First-principles data

MgB2C2 (space group P-3m1) was studied in DFT-r2SCAN, where its calculated least direct gap equals 3.42 eV. Within DFT-PBEsol, K2Mo6Se3S3 (space group P-3) is found to have a calculated least direct gap of 0.17 eV. CdSe3I2 (space group P-1) was studied in r2SCANh, where its calculated least direct gap equals 2.74 eV, its density equals 4.56 g/cm³ and its energy above competing phases equals 49 meV/atom. ordered Na0.5Li1.5O (space group Ia-3) was studied in DFT-HSE06, where its calculated least direct gap equals 5.48 eV. Within DFT-HSE06, CuAlS2 (copper aluminum disulfide) (space group Pmc21) is found to have a calculated least direct gap of 2.97 eV. In the lab, CuAlS2 (I-42d) shows a band gap of 3.55 eV (as the free exciton's energy, at 10 or 77 K, by photoluminescence, on a single crystal). Within DFT-HSE06, clinopyroxene zinc metasilicate is found to have a calculated least direct gap of 5.71 eV. Within DFT-HSE06, Zn3Ca3Te2O12 garnet is found to have a calculated least direct gap of 4.23 eV. HfGe2O6 (space group Pbcn) was studied in DFT-HSE06, where its calculated least direct gap equals 4.89 eV. Within DFT-HSE06, BaSrSiO4 (space group P212121) is found to have a calculated least direct gap of 6.63 eV. Within DFT-HSE06, Ra(NO3)2 (radium nitrate) (space group P-1) is found to have a calculated least direct gap of 5.15 eV. OsTeS (space group P213) was studied in DFT-HSE06, where its calculated least direct gap equals 1.10 eV and its calculated band gap with spin-orbit coupling equals 0.61 eV. Within DFT-HSE06, Zr2N2Te (space group I4/mmm) is found to have a calculated least direct gap of 1.85 eV, a calculated band gap with spin-orbit coupling of 0.33 eV, a density of 6.49 g/cm³ and an energy above competing phases of 65 meV/atom. Li3SbTe3 (space group Pna21) was studied in DFT-HSE06, where its calculated least direct gap equals 2.18 eV and its calculated band gap with spin-orbit coupling equals 1.94 eV. Within DFT-HSE06, TiTlKO3 (space group P21/m) is found to have a calculated least direct gap of 2.67 eV and a calculated band gap with spin-orbit coupling of 2.42 eV. Within DFT-HSE06, Be2YbN2 (space group I4/mcm) is found to have a calculated least direct gap of 1.52 eV and a calculated band gap with spin-orbit coupling of 0.96 eV. Within DFT-r2SCAN, monazite-type bismuth phosphate is found to have a calculated least direct gap of 4.52 eV. Within DFT-HSE06, BGO (bismuth germanate) is found to have a calculated least direct gap of 5.04 eV, a calculated band gap with spin-orbit coupling of 4.55 eV, a density of 6.94 g/cm³ and an energy above competing phases of -35 meV/atom. Measurements on it find a band gap of 4.1 eV (eulytite, 298 K, approximate) and a density of 7.13 g/cm³ (298 K). W4V2O17 (space group C2/m) was studied in DFT-r2SCAN, where its calculated least direct gap equals 2.34 eV. BSe (boron monoselenide) (space group R3m) was studied in HSE06+D3, where its calculated least direct gap equals 3.87 eV, its calculated band gap with spin-orbit coupling equals 2.40 eV, its density equals 4.82 g/cm³ and its energy above competing phases equals 27 meV/atom. Within DFT-HSE06, InGa2AlAs4 (space group Pmn21) is found to have a calculated least direct gap of 1.42 eV and a calculated band gap with spin-orbit coupling of 1.31 eV. Bi6MgO20P4 (space group P-1) was studied in DFT-HSE06, where its calculated least direct gap equals 4.92 eV, its density equals 6.72 g/cm³ and its energy above competing phases equals 7 meV/atom. Within DFT-HSE06, Ca10O(PO4)6 (space group P-6) is found to have a calculated least direct gap of 4.42 eV. MgLu2S4 (space group Fd-3m) was studied in HSEsol, where its calculated least direct gap equals 2.76 eV, its density equals 5.17 g/cm³ and its energy above competing phases equals -2 meV/atom. Cu2LaO4 (space group C2/c) was studied in r2SCAN+U+rVV10, where its calculated least direct gap equals 0.42 eV. Within DFT-HSE06, β-manganese sulfide is found to have a calculated least direct gap of 3.51 eV, a density of 3.26 g/cm³ and an energy above competing phases of -150 meV/atom. Experiment gives MnS (F-43m) a density of 3.3 g/cm³ (β, cubic, 298 K). PbLi2S2 (space group P-3m1) was studied in DFT-HSE06, where its calculated least direct gap equals 2.58 eV and its calculated band gap with spin-orbit coupling equals 2.14 eV. AlLuTeS2 (space group R-3m) was studied in HSE06+D3, where its calculated least direct gap equals 2.89 eV and its density equals 5.11 g/cm³. Within DFT-HSE06, SnPdS (space group Pca21) is found to have a calculated least direct gap of 0.61 eV and a calculated band gap with spin-orbit coupling of 0.37 eV. InTlCl2 (space group P213) was studied in DFT-HSE06, where its calculated least direct gap equals 2.20 eV. Within DFT-HSE06, forsterite (Mg2SiO4) (space group Pnma) is found to have a calculated least direct gap of 6.78 eV. Experimentally, it has a band gap of 8.4 eV (forsterite, single crystal). Sn2ZnHgP4 (space group I-4) was studied in r2SCAN+rVV10, where its calculated least direct gap equals 0.67 eV. Within DFT-HSE06, CdSnN2 (space group Pna21) is found to have a calculated least direct gap of 0.84 eV and a calculated band gap with spin-orbit coupling of 0.84 eV.